Calculated properties

HSE06@PBE run on Cd1 Mg1 O6 Sn2 [R3], uniaxial ε_[0001] = +4.5%, ε⊥ = 0 finished: calculated band gap = 3.2 eV
DFT-LDA run on 3C-SiC finished: calculated band gap = 1.3 eV [experiment: band gap = 2.39 eV (cubic, 300 K)]
RPBE run on hcp Ta finished: calculated band gap = 0.0 eV [experiment: Ta (Im-3m): band gap = 0 eV (a metal, no gap)]
HSE06@PBE run on W2S3Se [P3m1], +1% biaxial strain in the (0001) plane, other dimensions held finished: calculated band gap = 1.3 eV
GGA-PBEsol run on Al2 As3 Ga1 [Cmcm], at a pressure of 4 GPa finished: calculated band gap = 0.0 eV
optB88-vdW run on Ge1 N2 O1 Si1 [Cm], uniaxial strain ∥ [010]: +1.5% finished: calculated band gap = 3.2 eV
r2SCAN meta-GGA run on O1 Ti1 [Fm-3m] finished: calculated band gap = 0.0 eV
GLLB-SC run on B2 Li1 Na1 O4 [I-4], at a pressure of 1.5 GPa finished: calculated band gap = 11.0 eV
PBE0@PBE run on Ge3 N8 Si3 [Imm2], uniaxial ε_[100] = +2.25%, ε⊥ = 0 finished: calculated band gap = 3.8 eV
HSE06@PBE run on orthorhombic tridymite (SiO2) [C222_1], +2.4% (001) biaxial strain finished: calculated band gap = 7.2 eV [experiment: unstrained SiO2 (amorphous): band gap = 8.9 eV (approximate)]
GGA-PBEsol run on NbNiSi2 [Pmm2] finished: calculated band gap = 0.0 eV
AM05 run on Ge6 S5 Se1 [C2/m] finished: calculated band gap = 0.0 eV